In₂Ga₂PAs₃ in R3m by DFT-LDA => atomic volume 24.1 Å^3/atom
Sc₂In in P6₃/mmc by DFT (PBEsol) => atomic volume 22.3 Å^3/atom
Pt3CoSi4 in P21/m, +2% biaxial strain in the (010) plane by DFT-LDA => atomic volume 14.0 Å^3/atom
HgPbSTe in P3m1 by DFT (PBEsol) => atomic volume 32.7 Å^3/atom
Ga₂AlBAs₄ in P3m1 by DFT (PBE) => atomic volume 21.2 Å^3/atom
Ni₃SeO₆ in R3 by BLYP (remark: not the ground state) => atomic volume 10.5 Å^3/atom
CdZnSSe in P3m1 by PET-OMat-S (machine-learned potential) => atomic volume 24.9 Å^3/atom
HgIn₂As₂Br₂ in C2 by MACE-MPA-0 (machine-learned potential) (remark: doubtful: it relaxed to a cell whose proportions differ from the given one's by over 8%) => atomic volume 34.4 Å^3/atom
Ge2Sb2Te5 in Cm, -1.2% uniaxial strain along [001] by DFT (PBEsol) => atomic volume 29.7 Å^3/atom
Sc₂TaNbO₈ in P2, P2 site ordering, fraction of unlike pairs = 75% by MACE-MPA-0 (machine-learned potential) => atomic volume 12.0 Å^3/atom
cubic perovskite SrNbO3 in Pm-3m by DFT (PBEsol) => atomic volume 12.9 Å^3/atom [experimental value: SrNbO3 (Pnma): volume = 13.07 Å³/atom (diffraction)]
PdPtSbBi in P3m1 by PET-MAD-S 1.6 (machine-learned potential) => atomic volume 21.9 Å^3/atom
In₃Ga₂AlP₆ in P3m1, under biaxial strain of -1.2% in the (0001) plane by DFT (PBEsol) => atomic volume 22.4 Å^3/atom
beta-quartz GeO₂ by revPBE => atomic volume 17.2 Å^3/atom [experimental value: GeO2 (P42/mnm): volume = 9.22 Å³/atom (diffraction)]
Mg₇S₃Se₂Te₂ in Imm2 by SevenNet-l3i5 (machine-learned potential) => atomic volume 27.0 Å^3/atom
HfTiGe₂Si₂ in F222, under uniaxial strain of -3% in the [100] direction by DFT (PBEsol) => atomic volume 15.3 Å^3/atom
Na₄Ag₄SeSTe₂ in I4mm, under biaxial strain of +2.4% in the (001) plane by DFT (PBEsol) => atomic volume 23.1 Å^3/atom
Sc3W3As2 in Amm2, at 2 GPa by DFT (PBE) => atomic volume 17.1 Å^3/atom
ScMg2TaO6 in Fm-3m by vdW-DF-C09 => atomic volume 12.5 Å^3/atom
orthorhombic MgGeN₂ by optB88-vdW => atomic volume 12.1 Å^3/atom
Mg₄VN₄ in P4̄3m, under biaxial strain of -1.2% in the (001) plane by DFT (PBEsol) => atomic volume 11.9 Å^3/atom
CoNiGeS₄ in Cm by MACE-MPA-0 (machine-learned potential) => atomic volume 17.3 Å^3/atom
CoZnOSe in P3m1 by CHGNet 0.3.0 (machine-learned potential) => atomic volume 17.0 Å^3/atom
LiBiV₄O₁₂ in P1̄, under an applied pressure of 5 GPa by LAK => atomic volume 11.6 Å^3/atom